DFT results

SnHfSi₂O₈ in No. 119, +1% biaxial strain in the (110) plane by SevenNet-l3i5 (machine-learned potential) => atomic volume 11.1 Å^3/atom
VBiO₄ in No. 125, +0.8% uniaxial strain along [100] by r²SCAN => atomic volume 12.6 Å^3/atom; vs lab value: unstrained VBiO4 (Pbcn): volume 13.51 Å³/atom (diffraction)
MgGeN2 in P3m1, at 6 GPa by WC => atomic volume 11.6 Å^3/atom
beta-LiAl in Fd-3m, +1% uniaxial strain along [001] by PBE+D3(BJ) (remark: without LO-TO splitting) => highest-frequency Γ mode without LO–TO splitting 396 1/cm
WMoS4 in R3m, +1% uniaxial strain along [11-20] by GFN1-xTB (tight binding) (remark: doubtful: it relaxed to a cell whose proportions differ from the given one's by over 8%) => atomic volume 17.3 Å^3/atom
SiGe in No. 11, +1% biaxial strain in the (001) plane by Tersoff (force field) => atomic volume 21.6 Å^3/atom
Al₃P₂As in No. 156, -2.4% uniaxial strain along [0001] by MACE-MPA-0+D3(BJ) (machine-learned potential) => energy difference ΔE with respect to the unstrained lattice 5.299 meV/atom, uniaxial stress σ (positive in tension) -3.344 GPa
InSe in No. 160 by LDA => atomic volume 28.2 Å^3/atom
NbCrN₂ in No. 187, spins alternating (10-11) planes by GGA-PBEsol => atomic volume 9.4 Å^3/atom
InAlAsBi in No. 156 by GGA-PBE => crystallographic density Dx 5.640 g/cm³, average distance from each atom to its closest neighbor 2.614 angstrom, cell parameter a 4.452 angstrom, unit-cell edge length c 7.301 angstrom, average of the 4 shortest interatomic distances from the Bi site 2.801 angstrom
GaS in No. 166 by GGA-PBE => calculated min. direct gap 1.506 eV; vs lab value: GaS (3-layer polytype, R-3m): band gap 2.55 eV (film, room-temperature photoluminescence)
Ta2O5 in Pmmn, at 12 GPa by SevenNet-0 (machine-learned potential) => atomic volume 13.5 Å^3/atom; vs lab value: Ta2O5 (Pmmm) at ambient pressure: volume 12.73 Å³/atom (diffraction)
Al₄PtMn in No. 97, on the lattice of MnCuAl4 by optB88-vdW => net magnetization 0.24 μB/atom
FeCo2NiB4 in Pm, -1% biaxial strain in the (010) plane by PET-OMat-S (machine-learned potential) => atomic volume 7.8 Å^3/atom
ZnSiO₃ in No. 62 by GGA-PBEsol => min. optical phonon freq. at Γ (imag. as negative) 140.2 1/cm
SiSn in No. 156 by GFN1-xTB (tight binding) => atomic volume 27.3 Å^3/atom
PdCo₄Fe₅ in No. 123, +2% biaxial strain in the (001) plane, other dimensions held by GGA-PBE (remark: doubtful: the k-mesh, or the interpolation on it, may be too coarse) => electronic density of states near the Fermi level (within about 0.2 eV) 0.726 states/eV per atom, spin polarisation of the electronic states near the Fermi level -59.35 %
Sr2Pb2As3Cl3 in Cm by MACE-MPA-0 (machine-learned potential) => G_Hill 9.16 GPa, VRH Young's modulus 24.20 GPa
PbZn3S4 in P3m1 by r²SCAN => effective mass of electrons 0.70 m_0
CaNa₂H₂Cl₂ in No. 123 by HSE06@PBE => calculated min. direct gap 3.837 eV
PbBrI in P3m1, +1.6% biaxial strain in the (0001) plane, other dimensions held by rev-vdW-DF2 => min. optical phonon freq. at Γ (imag. as negative) 57.21 1/cm
RbAuSe in Cmcm, +1.5% biaxial strain in the (001) plane by GGA-PBEsol => energy difference ΔE with respect to the unstrained lattice 1.092 meV/atom, mean in-plane normal stress in the tension-positive convention 0.378 GPa
Ge by LDA => bulk modulus K 73 GPa; vs lab value: bulk modulus 75 GPa (4-coordinated)
BPO₄ in No. 23, +3% uniaxial strain along [100], other dimensions held by LDA (remark: doubtful) => hole effective mass (harmonic mean over directions) 3.443 m_0
ZnMgTe₂ in No. 156, +2.4% biaxial strain in the (0001) plane by HSE06@PBE => calculated Eg 2.03 eV
Ag₂BrI in No. 12, +3.6% shear strain between [010] and [100] by GGA-PBE (remark: doubtful) => hole effective mass (harmonic mean over directions) 0.518 m_0
TaV3N4 in R-3m by WC (remark: doubtful: it includes the strain energy of another functional's geometry) => E_form -1.12 eV per atom
TiSiC₂ in No. 186 by GGA-PBE => E_form -0.13 eV per atom
Al₄PSbAs₂ in No. 82, +0.8% biaxial strain in the (001) plane by GFN1-xTB (tight binding) => energy difference ΔE with respect to the unstrained lattice 0.682 meV/atom, mean in-plane normal stress in the tension-positive convention 0.610 GPa
VTi₂TaO₈ in No. 47 by SCAN => electronic density of states near the Fermi level (within about 0.4 eV) 0.264 states/eV per atom, spin polarisation of the electronic states near the Fermi level 65.43 %, maximum atom-resolved spin moment 1.592 Bohr magnetons
RuCoNi2Si8 in P2/m, at 5 GPa by GGA-PBE => electronic density of states near the Fermi level (within about 0.4 eV) 0.276 states/eV per atom
PtSnZr₂S₈ in No. 12, +2.4% biaxial strain in the (100) plane, other dimensions held by GGA-PBE (remark: doubtful) => hole effective mass (harmonic mean over directions) 0.833 m_0